Compound & Symmetry & Case & Functional & Remark & Result & lab value \\
\hline
tetragonal Ta8Co2AlGa & P422 & -3% equibiaxial strain in (001) & PBEsol & - & theoretical bandgap 0.0 eV & - \\
tetragonal In5BP2As4 & P4mm & - & PBEsol & - & average volume per atom 21 A^3/atom & - \\
hexagonal Y3Ir2AgIn3 & P-62m & under an applied pressure of 4 GPa & PET-OMat-S (machine-learned potential) & - & average volume per atom 21 A^3/atom & - \\
β-Nb2C & P-31m & under an applied pressure of 6 GPa & r2SCAN & - & average volume per atom 14 A^3/atom & - \\
cubic CoIn & Pm-3m & - & vdW-DF-cx & - & mean density of states in a window of roughly ±0.2 eV centred on EF 0.704 states/eV per atom; avg. Fermi velocity vF 3.204 10⁵ m/s; electron spin polarization in an energy window around EF 32.15 %; VRH shear modulus G 53.01 GPa; modulus of elasticity (Hill average) 142.0 GPa; second-order elastic constant C11 178.8 GPa & - \\
hexagonal Ti2Sn & P63/mmc & - & SevenNet-0 (machine-learned potential) & - & average volume per atom 19 A^3/atom & volume = 17.81 Å³/atom (diffraction) \\
hexagonal Cu6ZnGa & P-6m2 & - & PET-OMAD-S (machine-learned potential) & - & VRH shear modulus G 49.69 GPa; modulus of elasticity (Hill average) 133.0 GPa; second-order elastic constant C11 207.6 GPa; second-order elastic constant C12 116.6 GPa; second-order elastic constant C13 86.54 GPa; second-order elastic constant C33 239.2 GPa & - \\
SnGeSi10 & P3m1 & - & HSE06 & doubtful: it includes the strain energy of another functional's geometry & heat of formation 0.1 eV/atom & - \\
triclinic C17H22B10 & P-1 & - & HSE06+D3(BJ) & doubtful: the cell isn't fully relaxed & theoretical lowest direct bandgap 2.834 eV; hole effective mass (harmonic mean over directions) 5.325 m_0 & - \\
orthorhombic Zr3VO & Cmcm & treated as non-magnetic & r2SCAN & - & lattice parameter a 3.296 Å; lattice parameter b 11.68 Å; lattice constant c 8.823 Å; D_calc 6.661 g/cc; average nearest-neighbor distance 2.391 Å & - \\
rhombohedral BaSnO3 & R-3m & - & PBEsol & - & theoretical bandgap 2.4 eV & BaSnO3 (perovskite, Pm-3m): band gap = 3.1 eV \\
orthorhombic La2AgAuIn4 & Amm2 & - & r²SCAN+rVV10+SOC & - & heat of formation -0.6 eV/atom & - \\
cubic Co2MgSi & Fm-3m & - & PBEsol+SOC & - & mean density of states in a window of roughly ±0.2 eV centred on EF 0.534 states/eV per atom & - \\
tetragonal ErAgTe2 & P-421m & - & HSE06 & - & maximum local spin moment 2.997 μ_B & - \\
rhombohedral RuCuO3 & R-3 & - & PBEsol & - & average volume per atom 10 A^3/atom & - \\
tetragonal Ta5W4Mo & P4/mmm & +1.5% uniaxial deformation along [110] & r2SCAN & - & average volume per atom 17 A^3/atom & - \\